DFT results

Crystal	Symmetry	Method	Remark	Result	experimental value
SrMn(PO₄)₂	C2/m, no. 12	r2SCAN+U	-	calculated VBM–CBM gap 2.12 eV	-
Sc₂ZrGe₃	Cmcm, no. 63	r²SCAN	-	bulk modulus K 107 GPa	-
ordered Ba₀.₂₅Ca₀.₇₅O₂	P2/c, no. 13	r²SCAN	-	bulk modulus K 92 GPa	-
(11̄0)-oriented Al₅Cr₂V₅O₁₈ surface	P1̄, no. 2	r²SCAN	-	surface energy σ 1.59 J/m^2	-
FeZr₃Ru₂Te₃	Imm2, no. 44	HSE	-	calculated VBM–CBM gap 1.88 eV	-
Eu2Mn5Al12	R-3m	r²SCAN	the magnetic order is undecided	largest local moment 6.79 μB; Js 0.79 T; magnitude of the spin polarization at the Fermi level 35 %; min(E_non-FM) − EFM -30 meV per magnetic atom	-
Ta₂₉AsN₅₀	Cm, no. 8	r²SCAN	-	net magnetization 0.00 μB/atom	-
Al2GeO4F2	P42/mnm	r²SCAN	-	cell volume per atom 9.2 Å³ per atom	Al2GeO4F2 (Pnma): volume = 10.11 Å³/atom (302 K, diffraction)